Simulation summary

We ran PET-OMat-S (machine-learned potential) on cubic zirconium(III) nitride (+1.5% biaxial strain parallel to (111)) and found that its volume is 12.3 Å³ per atom. Experimentally, unstrained ZrN (Fm-3m) has a volume of 11.99 Å³/atom (diffraction). When Ga3AlRu6W2 in I4mm, tetragonal is calculated with PET-MAD-S 1.6 (machine-learned potential), the elastic Debye temperature is 380.1 K. When HfZrO4 in Cmmm is calculated with PET-MAD-S 1.6 (machine-learned potential), the energy relative to the P-4m2 structure is 17.95 meV/atom. We ran SevenNet-l3i5+D3(BJ) (machine-learned potential) on Sc4Se3SCl4 in Fmm2, orthorhombic (-2% biaxial strain parallel to (001)) and found that its energy relative to the unstrained cell is 7.388 meV/atom and its mean in-plane stress, positive in tension is -2.570 GPa. When AlCu2Ta in P4/mmm, tetragonal is calculated with DFT (PBEsol) (remark: without LO-TO splitting), the highest zone-center phonon frequency is 351 cm⁻¹. We ran PET-OMat-S (machine-learned potential) on Y4PSb3 in Cmmm and found that its lowest optical phonon at the zone centre (negative if imaginary) is 69.33 cm⁻¹. We ran MGGAC on palladium diphosphide in C2/c, monoclinic (under uniaxial strain of -0.8% in the [001] direction) and found that its calculated smallest direct gap is 1.094 eV. We ran DFT (PBEsol) on InAuSn in F-43m (on the lattice of InNiSn) and found that its resistivity at 300 K is 9.3 μΩ cm. We ran PBEsol+DMFT on Rh3P2 in P-4m2, tetragonal and found that its largest lasting moment of a d shell in the paramagnet is 0.063 μB, its largest instantaneous moment of a d shell is 1.177 μB and its mass enhancement of the quasiparticles is 1.088. We ran HSE06 hybrid DFT on Fe2W in Fd-3m, cubic and found that its lowest optical phonon at the zone centre (negative if imaginary) is 140.0 cm⁻¹. When Al2NiAu2Zr3Mg in Amm2, orthorhombic is calculated with WC, the density of states within about 0.2 eV of the Fermi level is 0.649 states/eV per atom. We ran r2SCAN meta-GGA on Rh3Sn in I4/mmm (-2% biaxial strain in the (100) plane) and found that its volume is 14.8 Å³ per atom. When Sn2Cd2AsP2Sb in C2, monoclinic is calculated with B3LYP+SOC, the calculated smallest direct gap is 0.438 eV. When ScCdGa in P-6m2 is calculated with DFT (PBEsol), the lowest optical phonon at the zone centre (negative if imaginary) is 59.83 cm⁻¹. When Zn3CdBi2P2N8 in P1 is calculated with PET-MAD-S 1.6 (machine-learned potential), the lowest optical phonon at the zone centre (negative if imaginary) is 76.94 cm⁻¹. We ran HSE06 hybrid DFT on MgCuP in P63mc and found that its calculated smallest direct gap is 1.245 eV and its hole mass (harmonic mean over directions) is 0.281 m_e.